DFT results

Calculations on Ir2In3 in P-3m1 with MACE-MPA-0 (machine-learned potential) (remark: without LO-TO splitting) yield a highest zone-center phonon frequency of 168 cm⁻¹.
With DFT-PBEsol, we obtain for AgInTe<sub>2</sub> in P-4m2 (remark: without LO-TO splitting) a highest zone-center phonon frequency of 170 cm⁻¹. Experiment gives AgInTe2 (I-42d) a highest zone-centre phonon of 168 cm⁻¹ (far-infrared reflectivity).
With DFT-PBEsol, we obtain for CN in Pnnm (+1% biaxial strain in the (010) plane) (remark: without LO-TO splitting) a highest zone-center phonon frequency of 1303 cm⁻¹. When unstrained CN (Pbca) is measured, the highest zone-centre phonon is 2340 cm⁻¹ (20 K, Raman spectroscopy).
With DFT-PBEsol, we obtain for ordered Mg<sub>0.4</sub>Cd<sub>0.6</sub>S in R3m (remark: without LO-TO splitting) a highest zone-center phonon frequency of 384 cm⁻¹.
Calculations on Hg4SSeTe2 in I-42m (-2.4% uniaxial strain along [110]) with BEEF-vdW (remark: without LO-TO splitting) yield a highest zone-center phonon frequency of 206 cm⁻¹.
Calculations on ordered Ba<sub>0.25</sub>Ca<sub>0.75</sub>Se in P4/mmm (at 4 GPa) with DFT-PBEsol (remark: without LO-TO splitting) yield a highest zone-center phonon frequency of 254 cm⁻¹.
With PET-OMat-S (machine-learned potential), we obtain for VCo<sub>3</sub>Zn<sub>2</sub> in P4/mmm (remark: without LO-TO splitting) a highest zone-center phonon frequency of 276 cm⁻¹.
Calculations on Sc<sub>3</sub>In<sub>2</sub>GaN<sub>6</sub> in P3m1 (+3.38% shear strain between [1-100] and [0001]) with DFT-r2SCAN (remark: without LO-TO splitting) yield a highest zone-center phonon frequency of 682 cm⁻¹.
With rVV10, we obtain for SiBiSe<sub>3</sub> in P-31m (on the lattice of SiBiTe3) (remark: without LO-TO splitting) a highest zone-center phonon frequency of 509 cm⁻¹.
Calculations on Ta<sub>2</sub>FeCoNi<sub>4</sub> in Cmmm with EAM (force field) (remark: without LO-TO splitting) yield a highest zone-center phonon frequency of 300 cm⁻¹.
With DFT-PBEsol, we obtain for CaCu<sub>2</sub>Si in R-3m (remark: without LO-TO splitting) a highest zone-center phonon frequency of 346 cm⁻¹.
With MACE-MPA-0 (machine-learned potential), we obtain for RbSnAs in R3m (remark: without LO-TO splitting) a highest zone-center phonon frequency of 180 cm⁻¹.
Calculations on ordered Cu<sub>2</sub>ZnSi<sub>0.5</sub>Ge<sub>0.5</sub>S<sub>4</sub> in Pm (on the lattice of Cu4Cd2SiGeS8) with DFT-HSE06 (remark: without LO-TO splitting) yield a highest zone-center phonon frequency of 493 cm⁻¹.
Calculations on ordered TiRhAs<sub>0.5</sub>P<sub>0.5</sub> in P-4m2 with DFT-PBEsol (remark: without LO-TO splitting) yield a highest zone-center phonon frequency of 327 cm⁻¹.
With DFT-PBEsol, we obtain for CuGaGe in P4/nmm (remark: without LO-TO splitting) a highest zone-center phonon frequency of 216 cm⁻¹.
Calculations on NiCu<sub>2</sub>Zn in Fm-3m with HISS (remark: without LO-TO splitting) yield a highest zone-center phonon frequency of 242 cm⁻¹.
With PET-OMat-S (machine-learned potential), we obtain for CdZn3Se2Te2 in R3m (remark: without LO-TO splitting) a highest zone-center phonon frequency of 211 cm⁻¹.
With PET-MAD-S 1.6 (machine-learned potential), we obtain for Na<sub>2</sub>PtSe<sub>2</sub> in Cmc2<sub>1</sub> (-1.2% uniaxial strain along [010]) (remark: without LO-TO splitting) a highest zone-center phonon frequency of 223 cm⁻¹.
Calculations on SrAuAs in P-6m2 (on the lattice of SrAuP) with AM05 (remark: without LO-TO splitting) yield a highest zone-center phonon frequency of 226 cm⁻¹.
Calculations on ordered In<sub>0.8</sub>Ga<sub>0.2</sub>P<sub>0.4</sub>Sb<sub>0.6</sub> in R3m (+2.4% biaxial strain in the (0001) plane) with PET-OMat-S (machine-learned potential) (remark: without LO-TO splitting) yield a highest zone-center phonon frequency of 287 cm⁻¹.
With DFT-r2SCAN, we obtain for NbRu<sub>2</sub>Zn in Fm-3m (at 10 GPa) (remark: without LO-TO splitting) a highest zone-center phonon frequency of 223 cm⁻¹.
With PET-OMat-S (machine-learned potential), we obtain for Ta<sub>3</sub>CrRu<sub>4</sub> in Im-3m (on the lattice of V3CrRu4) (remark: without LO-TO splitting) a highest zone-center phonon frequency of 299 cm⁻¹.
Calculations on VFeCoGa in F-43m (+0.8% biaxial strain in the (001) plane) with DFT-r2SCAN (remark: doubtful; without LO-TO splitting) yield a highest zone-center phonon frequency of 257 cm⁻¹.
With Stillinger-Weber (force field), we obtain for ordered Cd<sub>0.25</sub>Hg<sub>0.25</sub>Zn<sub>0.5</sub>Se in Cm (+1% uniaxial strain along [100]) (remark: without LO-TO splitting) a highest zone-center phonon frequency of 313 cm⁻¹.
With PET-OMat-S (machine-learned potential), we obtain for LaMg<sub>6</sub>In<sub>2</sub> in P4/mmm (remark: without LO-TO splitting) a highest zone-center phonon frequency of 240 cm⁻¹.
Calculations on ordered BeZnS<sub>1.5</sub>Te<sub>0.5</sub> in Amm2 (at 4 GPa) with DFT-PBEsol (remark: without LO-TO splitting) yield a highest zone-center phonon frequency of 585 cm⁻¹.
With SevenNet-l3i5 (machine-learned potential), we obtain for PtAl<sub>4</sub> in R-3m (remark: without LO-TO splitting) a highest zone-center phonon frequency of 383 cm⁻¹.
Calculations on MgY3N in Pm-3m (-1.5% biaxial strain in the (001) plane) with DFT-HSE06 (remark: without LO-TO splitting) yield a highest zone-center phonon frequency of 340 cm⁻¹.
Calculations on BaHgAsH in P4/nmm with PET-MAD-S 1.6 (machine-learned potential) (remark: without LO-TO splitting) yield a highest zone-center phonon frequency of 741 cm⁻¹.
Calculations on Cu<sub>2</sub>MgSiS<sub>3</sub>Te in Cm with PET-OMat-S (machine-learned potential) (remark: without LO-TO splitting) yield a highest zone-center phonon frequency of 464 cm⁻¹.
With MACE-MPA-0+D3(BJ) (machine-learned potential), we obtain for CuAlTe<sub>2</sub> in Pm (at 0.5 GPa) (remark: without LO-TO splitting) a highest zone-center phonon frequency of 311 cm⁻¹.
Calculations on Co2HfSi2 in I4/mmm (+3.6% shear strain between [100] and [001]) with DFT-r2SCAN (remark: without LO-TO splitting) yield a highest zone-center phonon frequency of 535 cm⁻¹.